According to LDA, MnCdNi2 (I4/mmm) has a net spin moment of 0.00 μB per atom.

According to r²SCAN, Au2CuAlTe4 (Aem2) has a density of 7.221 g/cm^3, a nearest-neighbor distance averaged over all atoms of 2.613 Å, a lattice parameter a of 8.654 Å, a lattice constant b of 8.626 Å and a c of 12.26 Å.

According to r²SCAN, MgCd5ZnTe7 (magnesium cadmium zinc telluride) (R3m, no. 160) (-1% uniaxial strain along [11-20]) has a lattice parameter a of 4.584 Å, a c of 78.90 Å, a density of 5.399 g/cm^3, a nearest-neighbor distance averaged over all atoms of 2.784 Å, a distance from tellurium to the closest atom in its first coordination shell of 2.651 Å and a distance from Te to its farthest first-shell neighbor of 2.838 Å.

According to r²SCAN, Lu3O8 (P-62m) (on the lattice of U3O8) has a lowest ω_opt(Γ) (< 0 if imaginary) of -180.7 cm^-1.

According to GGA-PBEsol, intermetallic Mn5In (Cmmm, no. 65) (+1% uniaxial strain along [010]) has an electronic DOS in a window of about ±0.2 eV centered on the Fermi energy of 0.987 states/eV per atom, an electron spin polarization in an energy window around E_F of 2.07 %, a largest single-site spin moment (m_max) of 3.108 μ_B, an elastic strain energy of 0.466 meV/atom and a uniaxial tensile stress (negative in compression) of 1.336 GPa.

At the r2SCAN-L level, intermetallic ScCu4Sn (F-43m, no. 216) shows a formation enthalpy of -0.18 eV/atom.

According to PET-OMat-S (machine-learned potential), intermetallic Ni9AuSn2 (P4/mmm, no. 123) has a lowest ω_opt(Γ) (< 0 if imaginary) of 75.71 cm^-1.

At the GGA-PBEsol level, intermetallic CrPd8 (I4/mmm, no. 139) (no spin) shows a lattice parameter a of 8.173 Å, a c of 3.819 Å, a density of 11.76 g/cm^3 and a nearest-neighbor distance averaged over all atoms of 2.661 Å.

According to WC, SSc2Te (P4/mmm, no. 123) has an electronic DOS in a window of about ±0.2 eV centered on the Fermi energy of 0.693 states/eV per atom and an average Fermi velocity of 5.436 10⁵ m/s.

At the GGA-PBEsol level, Ba2RuHgN (barium ruthenium mercury nitride) (P4/mmm, no. 123) shows a formation enthalpy of -0.47 eV/atom.

At the GGA-PBEsol level, Sr2La2NiW2O12 (R-3m) (at 10 GPa) shows a net spin moment of 0.11 μB per atom. As measured, Sr2La2NiW2O12 (R-3) at ambient pressure has a saturation moment per atom of 0.1016 μB (powder, 2 K, SQUID saturation magnetization).

At the r²SCAN level, Y4C3 (yttrium carbide) (I-43d, no. 220) (at 4.5 GPa) shows a harmonic average of the effective mass of holes over crystal directions of 0.177 m0.

According to r2SCAN+D3(BJ), alpha-SnO (P4/nmm) (-2.4% uniaxial strain along [110]) has a volume per atom of 17.0 Å³/atom. As measured, unstrained SnO (P4/nmm) has a volume of 17.48 Å³/atom (diffraction).

According to HSE, intermetallic VMo5Sn2 (P-4m2, no. 115) (remark: doubtful: it includes the strain energy of another functional's geometry) has a formation enthalpy of -0.01 eV/atom.

At the r²SCAN level, Pd10InHgSe2 (I4/mmm) (+2% biaxial strain in the (001) plane) shows a lattice parameter a of 5.845 Å, a c of 13.79 Å, a density of 10.84 g/cm^3, a nearest-neighbor distance averaged over all atoms of 2.635 Å, a distance from palladium to the closest atom in its first coordination shell of 2.553 Å and a distance from Pd to its farthest first-shell neighbor of 2.999 Å.

According to HSE06+BSE, Al6BGaN8 (P3m1, no. 156) (on the lattice of InAl6BN8) has an index of refraction at 589 nm (excitons included) of 2.301.